Computed values

Task: estimate the r²SCAN+rVV10 result for Re2CuAl in Pmmm.
Answer: calculated electronic band gap 0.00 eV

Q: What does B3LYP give for cubic tungstia (-1% uniaxial strain along [110])?
A: The calculated electronic band gap is 1.99 eV.
Experimentally, unstrained WO3 (phase not stated) has a band gap of 2.8 eV (indirect, approximate).

Task: estimate the PBEsol+D3 result for ordered Ge0.5Si1.5C3 in Cm (+2% biaxial strain in the (001) plane, other dimensions held).
Answer: calculated electronic band gap 0.00 eV

Task: estimate the DFT-PBEsol result for Mg6ZnO7 in C2/m (-1% biaxial strain in the (100) plane).
Answer: calculated electronic band gap 3.75 eV

Q: What does PBE0 give for GaB5N6 in P-62m?
A: The calculated electronic band gap is 5.91 eV.

Task: estimate the HSE06@PBE result for ordered MoS1.25Se0.75 in Cm (-2.4% biaxial strain in the (100) plane).
Answer: calculated electronic band gap 1.23 eV

Q: What does DFT-PBE give for Pt3NiSi4 in Pm (-1% biaxial strain in the (010) plane)?
A: The calculated electronic band gap is 0.00 eV.

Task: estimate the PW91 result for Bi2FeAlO6 in Fm-3m.
Answer: calculated electronic band gap 0.00 eV

Q: What does DFT (LDA) give for Bi2SbTe3 in P3m1 (remark: doubtful: the gap is so narrow that the bands may be crossed or inverted)?
A: The calculated electronic band gap is 0.09 eV.

Q: What does DFT-PBEsol give for tantalum diphosphide in C2/m (on the lattice of MoP2)?
A: The calculated electronic band gap is 0.00 eV.

Q: What does HSE06@PBE give for TlSbO2 in P4mm?
A: The calculated electronic band gap is 1.72 eV.

Task: estimate the DFT-PBE result for SrPbZrTiO6 in Pmm2.
Answer: calculated electronic band gap 2.25 eV

Q: What does PBE0@PBE give for ordered MoS1.5Se0.5 in P3m1?
A: The calculated electronic band gap is 1.81 eV.
When MoS1.5Se0.5 (alloy, P63/mmc) is measured, the optical gap is 1.79 eV (1 layer, photoluminescence).

Task: estimate the DFT-PBEsol result for ZrNi4Zn in F-43m (+1.6% biaxial strain in the (110) plane, other dimensions held).
Answer: calculated electronic band gap 0.00 eV

Task: estimate the MS2 result for beta-Li3N in P63/mmc.
Answer: calculated electronic band gap 1.48 eV
When Li3N (P6/mmm) is measured, the band gap is 2.2 eV (300 K).

Task: estimate the LAK result for ordered Si2.5Ge0.5P4 in Cc.
Answer: calculated electronic band gap 1.07 eV